Computed values

DFT (PBE) predicts that SnGeSi2O8 (Immm) has a V/N of 9.6 Å³ per atom.

DFT-LDA predicts that Ge5Si7 (Cm, #8) (remark: doubtful: it includes the strain energy of another functional's geometry) has a heat of formation of 0.02 eV/atom.

PET-OMAD-S (machine-learned potential) predicts that CsCl-type RuTi (remark: without LO-TO splitting) has an ω_max(Γ) of 216 cm⁻¹.

DFT (PBEsol) predicts that W3NbSi8 (C2/m, #12) has a heat of formation of -0.48 eV/atom.

DFT (PBE) predicts that Mg3Zn5SSe7 (Pm) (-3% biaxial strain in the (010) plane) has a V/N of 23.5 Å³ per atom.

DFT (PBEsol) gives AgMg (R-3m, #166) (remark: without LO-TO splitting) an ω_max(Γ) of 232 cm⁻¹.

SevenNet-l3i5 (machine-learned potential) predicts that WSiC2 (P3m1, #156) (P3m1 ordering, 12% unlike pairs) has an energy per atom referenced to the P63mc atomic arrangement of -100.3 meV atom⁻¹.

PET-MAD-S 1.6 (machine-learned potential) gives Ti3Mo5N8 (Pmm2) a Hill shear modulus of 171.5 GPa, a polycrystalline Young's modulus (Hill) of 416.4 GPa, a ν_H of 0.214, a polycrystalline longitudinal sound velocity of 7.832 km/s, a polycrystalline transverse sound velocity of 4.724 km/s and a Debye temperature from elastic constants of 723.4 K.

r2SCAN meta-GGA gives SnSi5C2Ge4 (Cm) a cell length a of 16.19 Å, a unit-cell edge length b of 3.707 Å, a length of lattice vector c of 7.462 Å, a theoretical density of 4.371 g/cc, a ⟨d_NN⟩ of 2.131 Å and an angle between the a and c axes of the conventional cell of 103.3 degrees.

DFT (PBE) predicts that tetragonal InTe (I4/mcm, #140) has a V/N of 33.9 Å³ per atom. In experiments on InTe (Fm-3m), the volume is 29.22 Å³/atom (diffraction).

r2SCAN meta-GGA predicts that Na3LiZn2S4 (Imm2) (+2.4% uniaxial strain along [100], other dimensions held) has an electron effective mass of 0.26 m0.

DFT (PBEsol) predicts that MgCdHF3 (Cmcm, #63) ((001) plane strained biaxially by +1.5%, remaining dimensions unchanged) has an electron effective mass of 1.00 m0.